crystal	space group	case	theory	remark	result	experiment
Y3ScO6	R-3	O vacancy, site 18f at 0.03 0.21 0.4	r2SCAN with HSE06 band edges	further charges may be stable	charge-state transition level (+2/+1) referenced to the VBM 3.14 eV; charge-state transition level (+2/+1) under the CBM 3.07 eV; charge-state transition level (+1/0) referenced to the VBM 4.23 eV; charge-state transition level (+1/0) under the CBM 1.98 eV; charge-state transition level (0/−1) referenced to the VBM 5.65 eV; charge-state transition level (0/−1) under the CBM 0.57 eV	-
La2MgMnO6	R-3	neutral vacant oxygen site, O-rich	r2SCAN+U	-	net moment change 0.0 μ_B	-
Cu2InAlS4	I-4	(101) surface plane, terminated by S over Al, from the bulk band edges	HSE06	-	VBM depth below vacuum 6.22 eV	-
Zr(AsO4)F	C2/m	(001) surface plane, terminated by O over As	r2SCAN	-	occupied surface-state energy relative to the VBM 1.18 eV; azimuthally averaged tensile surface stress 2.5 N/m	-
NaAlO2	Pna21	(100) surface, ending in O over NaAl	r2SCAN	-	occupied surface-state energy relative to the VBM 1.41 eV; unoccupied surface-state position below the conduction band edge 0.27 eV; azimuthally averaged tensile surface stress -0.4 N/m	-
CaSnO3	Cmcm	(001) surface, ending in CaO over O, from the bulk band edges	r2SCAN	-	VBM depth below vacuum 5.47 eV	CaSnO3 (Pnma): ionisation energy = 8.305 eV (film, 12 nm, in situ UPS)
Sr6ScAl(BO3)6	R-3	lanthanum atom occupying a strontium lattice site, in the growth that favours it most	r2SCAN with HSE06 band edges	further charges may be stable	E_form at the VBM (q = +1) -3.81 eV; E_form at the VBM (q = 0) 1.90 eV; E_form at the VBM (q = -2) 14.20 eV; E_form at the VBM (q = -3) 20.64 eV	-
CuHg2AlS4	I-4	antisite copper on the mercury sublattice, site 2b at 0 0 0.5, in the growth that favours it most	r2SCAN with HSE06 band edges	further charges may be stable	defect formation energy with E_F halfway between the VBM and CBM 0.31 eV	-
orthorhombic ZnTa2O6	-	titanium atom occupying a tantalum lattice site, site 4c at 0 0.78 0.25, in the growth that favours it most	r2SCAN with HSE06 band edges	further charges may be stable	defect formation energy with E_F halfway between the VBM and CBM 0.26 eV	-
CuGa0.5Rh0.5O2	R-3m	random alloy	r2SCAN	-	E_form -1.17 eV atom⁻¹	-
rutile GeO2	P42/mnm	hydrogen-vacancy pair (H_i–Va_Ge)	HSE06	v_Ge–H_i can rearrange into a lower defect	metastable charge-state transition level (−1/−2) referenced to the VBM 1.28 eV; metastable charge-state transition level (−1/−2) under the CBM 2.46 eV	-
Ag2CdO4	I41/a	indium atom occupying a cadmium lattice site	DD-RSH-CAM	further charges may be stable	charge-state transition level (+1/0) referenced to the VBM 2.19 eV; charge-state transition level (+1/0) under the CBM 0.39 eV	-
NaH4I	Immm	-	r2SCAN+rVV10	The exfoliation energy lies outside the usual range, so it may be wrong	exfoliation energy normalised by in-plane area 3.6 meV Å⁻²; E_exf 12 meV atom⁻¹; ionisation energy of the monolayer 5.85 eV; E_vac − E_CBM (monolayer) 0.65 eV	-
AgAu3Zn2	Cmmm	(010) surface plane, terminated by Zn over Au	r2SCAN	-	work function φ 4.78 eV	-
Sb2S6O21	P-1	(011) surface plane, terminated by 2 O over O, from the bulk band edges	HSE06	-	EA 3.52 eV	-
Ag2HgGeS4	Pc	thulium atom occupying a mercury lattice site	r2SCAN with HSE06 band edges	4f levels left out	charge-state transition level (+1/0) referenced to the VBM 1.52 eV; charge-state transition level (+1/0) under the CBM 0.01 eV	-
ScCu4In	F-43m	neutral In vacancy, In-rich	r2SCAN	ends as Cu on In's site beside a vacancy of Cu	ΔE_f 2.26 eV	-
hafnon (HfSiO4)	-	vacancy-phosphorus pair (Va_O–P_Si)	r2SCAN	-	complex binding energy (energy released on pairing) for P_Si (q = +1) + Va_O (q = +2) → (P_Si-Va_O) (q = +3) -0.89 eV; complex binding energy (energy released on pairing) for P_Si (q = +1) + Va_O (q = 0) → (P_Si-Va_O) (q = +1) 1.15 eV; complex binding energy (energy released on pairing) for P_Si (q = -1) + Va_O (q = 0) → (P_Si-Va_O) (q = -1) 1.11 eV; complex binding energy (energy released on pairing) for P_Si (q = -1) + Va_O (q = -2) → (P_Si-Va_O) (q = -3) 2.17 eV	-
LuCuO2	R-3m	(01-15) surface plane, terminated by half a plane of LuO2 over Cu	r2SCAN	-	surface energy γ 1.25 J/m²	-
SrAl2S4	Fddd	(010) surface plane, terminated by half a plane of Sr over S, from the bulk band edges	r2SCAN	-	EA 2.08 eV	-
Sr2GaNbO6	I4/m	(100) surface, ending in 2 O over Sr2GaNbO2, from the bulk band edges	r2SCAN	-	VBM depth below vacuum 6.82 eV	-
Sc4NiPt2Zn	R-3m	(0001) surface plane, terminated by half a plane of Zn over Sc	r2SCAN	-	surface energy γ 1.39 J/m²	-
ScRh2Al	Fm-3m	(110) surface, ending in ScRh2Al over ScRh2Al	r2SCAN	-	work function φ 4.18 eV	-
Y6Ge2Te3S	C2/m	(11-2) surface, ending in 3 Y over Ge2Te3S	r2SCAN+rVV10	-	outward shift δz of outer Y atoms with respect to mid-slab -0.21 Å	-
alpha-AgGaO2	-	nitrogen atom occupying an oxygen lattice site	HSE06	-	emission FWHM at room temperature for electron capture in charge state 0 0.34 eV	-
Sr4CaO5	I4/m	interstitial O, in the growth that favours it most	r2SCAN with HSE06 band edges	-	defect formation energy with E_F halfway between the VBM and CBM 1.33 eV	-
Hf7ZrO16	P-1	(001) surface plane, terminated by 2 O over 2 Hf, 2 O, 2 O, 2 Hf, 2 O, 2 O and 2 Hf and, on the other side, terminated by 2 O over 2 Hf, 2 O, 2 O and HfZr	r2SCAN	-	avg. surface energy γ_s 1.60 J/m²; occupied surface-state energy relative to the VBM 0.18 eV; mean surface stress (f_xx + f_yy)/2 (tension positive) 1.7 N/m	-
Rh3PtGe4	Pm	(10-1) surface plane, terminated by Ge over Ge and 2 Rh and, on the other side, terminated by Ge over Ge and RhPt	r2SCAN	-	avg. surface energy γ_s 1.59 J/m²; mean surface stress (f_xx + f_yy)/2 (tension positive) 2.5 N/m	-
cinnabar (HgS)	-	self-trapped electron	r2SCAN+rVV10	no self-trapped carrier was found	trapping energy 0.00 eV	-
LaV3O9	P21/m	chlorine atom occupying an oxygen lattice site, site 2e at 0.07 0.25 0.35, in the growth that favours it most	r2SCAN with HSE06 band edges	further charges may be stable	E_form at the VBM (q = +1) -0.98 eV; E_form at the VBM (q = 0) 1.75 eV	-
TiAl3-type VPt3	-	(101) surface plane, terminated by half a plane of V over Pt	r2SCAN	-	surface energy γ 2.36 J/m²	-
full-Heusler ScPd2Pb	-	(110) surface plane, terminated by ScPd2Pb over ScPd2Pb	r2SCAN	-	azimuthally averaged tensile surface stress 2.2 N/m	-